Ga3NPSb [P3m1], pressure: 2 GPa / r2SCAN meta-GGA / lowest ω_opt(Γ) (< 0 if imaginary): 47.83 cm^-1
PdPt3Ag2S6 [C2/m] / r2SCAN+SOC (remark: doubtful) / direction-averaged hole mass mh (harmonic mean): 0.848 m₀
La2PdSn3 [Cm] / DFT (PBEsol) (remark: doubtful) / intrinsic resistivity at 300 K: 160 μΩ cm
Ti4GeSiC2 [P-6m2] / HSE06 hybrid DFT / density of states N(E) averaged over approximately EF ± 0.2 eV: 0.283 states/eV per atom
In3B3As4Sb2 [P3m1] / PET-OMat-S (machine-learned potential) / C44: 26.73 GPa / VRH Poisson's ratio: 0.334 / empirical-model Hv: 3.387 GPa / longitudinal wave speed cL in a polycrystal: 4.005 km/s / shear sound speed (polycrystalline): 2.000 km/s / θD from the mean sound velocity: 235.9 K
Ti3Mn2Pd [P4/mmm] / HSE06 hybrid DFT / calculated energy gap: 0.0 eV
EuPd2Pt2Ag [Imm2] / DFT (PBEsol) / density of states N(E) averaged over approximately EF ± 0.2 eV: 2.165 states/eV per atom / spin polarization around the Fermi energy: 66.26 % / Voigt–Reuss–Hill shear modulus: 63.62 GPa / VRH-averaged elastic modulus E: 167.7 GPa / largest local magnetic moment (spin contribution): 6.574 μ_B / VRH Poisson's ratio: 0.318
Zr2VMo2 [R-3m] / HISS (remark: without LO-TO splitting) / maximum zone-center phonon frequency (no LO-TO splitting): 233 cm^-1
PbSn3Se2S2 [Cmmm] / DFT (PBEsol) (remark: doubtful: the cell and its end members may not have kept one structure) / mixing enthalpy with respect to Cmmm PbSn3Se4 and Cmmm PbSn3S4: 17.01 meV/atom
Mo3AsP2 [R32] / r2SCAN meta-GGA / bulk modulus B0: 217 GPa
BeCu2GeTe3Se [P1] / PET-OMat-S (machine-learned potential) / Voigt–Reuss–Hill shear modulus: 26.57 GPa / VRH-averaged elastic modulus E: 68.40 GPa / frequency of the highest optical mode at Γ in the computed cell: 447.1 cm^-1 / mixing enthalpy with respect to I-4 BeCu2GeTe4 and I-4 BeCu2GeSe4: 9.643 meV/atom / VRH Poisson's ratio: 0.287 / longitudinal wave speed cL in a polycrystal: 3.979 km/s
orthorhombic NiGe [Pnma], -3% (001) biaxial strain, out-of-plane dimension fixed / HSE06 hybrid DFT / density of states N(E) averaged over approximately EF ± 0.2 eV: 0.191 states/eV per atom / E(ε) − E(0): 30.36 meV/atom / avg. in-plane stress (+ = tension): -13.27 GPa
GaS [R-3m], -1% strain applied along the [0001] axis / r2SCAN+D3(BJ) / lowest ω_opt(Γ) (< 0 if imaginary): 82.32 cm^-1 / average lattice thermal conductivity at 300 K: 23.06 W/m-K / κph(300 K) perpendicular to the c axis: 32.97 W/m-K / lattice thermal conductivity in the c direction at 300 K: 3.240 W/m-K / orientation-averaged phonon thermal conductivity at 300 K for isotopically pure material: 24.31 W/m-K [measured: unstrained GaS (P63/mmc): thermal conductivity = 10 W/(m K) (single crystal, in the basal plane, 295 K, steady-state heat flow)]
Be2SnGeAs4 [I-4], +2% (001) biaxial strain, out-of-plane dimension fixed / r2SCAN meta-GGA / E(ε) − E(0): 8.550 meV/atom / avg. in-plane stress (+ = tension): 3.116 GPa
Sr2Sn4TeS5 [C2] / r2SCAN meta-GGA (remark: doubtful: the cell and its end members may not have kept one structure) / mixing enthalpy with respect to Immm SrSn2Te3 and Immm SrSn2S3: 10.91 meV/atom
B2 PdCu [Pm-3m] / DFT (PBEsol) / C44: 105.7 GPa / VRH Poisson's ratio: 0.368
Cu2CdSnS2Te2 [Fmm2], pressure: 1 GPa / HSE06 hybrid DFT / calculated energy gap: 0.6 eV
ZrNb2Mo3 [P4/mmm] / DFT (PBEsol) / intrinsic resistivity at 300 K: 10 μΩ cm
Ba2NF [R-3m], under biaxial strain of +2.4% in the (0001) plane / vdW-DF2 / E(ε) − E(0): 7.432 meV/atom / avg. in-plane stress (+ = tension): 2.107 GPa
YAg4Zn2 [I4/mmm] / DFT (PBEsol) / cell volume per atom: 18 Å³ per atom
SrPb4Se4S [Immm] / evGW0@PBEsol / calculated energy gap: 1.3 eV
BeGaAlSe4 [I-4], under biaxial strain of -0.8% in the (001) plane / r2SCAN meta-GGA / calculated energy gap: 2.4 eV
Sr2ScO3Cl [P4/nmm], [110] axis strained by +3%, remaining dimensions unchanged / r2SCANh / calculated energy gap: 5.3 eV
MgY2Cu [P4/mmm] / r2SCAN meta-GGA / basal-plane ρλ: 16.11 10⁻¹⁶ Ω m² / ρλ product along [001]: 14.95 10⁻¹⁶ Ω m²
CaSiTeO6 [P-6c2], +4.5% strain applied along the [0001] axis / r2SCAN meta-GGA / lattice parameter a: 4.887 Å / unit-cell parameter c: 10.74 Å / density ρ: 4.362 g cm⁻³ / average nearest-neighbor distance: 1.887 Å / shortest Te–X distance (X in the first shell): 1.923 Å / longest Te bond length in the first coordination shell: 1.923 Å
K3Cu3P2 [R-3m], pressure: 1 GPa / HSE06 hybrid DFT / cell volume per atom: 23 Å³ per atom [measured: K3Cu3P2 (R-3m) at ambient pressure: volume = 23.53 Å³/atom (diffraction)]
HfTiCN [I41md] / HISS / density of states N(E) averaged over approximately EF ± 0.2 eV: 0.204 states/eV per atom
YInAl2N4 [I-4], +4.5% (001) biaxial strain, out-of-plane dimension fixed / HSE06 hybrid DFT / calculated energy gap: 2.5 eV
Li6YLuP4 [C2/m] / DFT (PBEsol) / formation energy: -1.0 eV atom⁻¹
PdIn2SnBi [P3m1] / optB88-vdW (remark: without LO-TO splitting) / maximum zone-center phonon frequency (no LO-TO splitting): 153 cm^-1
A15 V3Au [Pm-3n], -1.6% biaxial strain in the (110) plane / PET-MAD-S 1.6 (machine-learned potential) / lowest ω_opt(Γ) (< 0 if imaginary): 72.50 cm^-1
ScAsTe [P4/nmm] / BEEF-vdW / calculated energy gap: 0.0 eV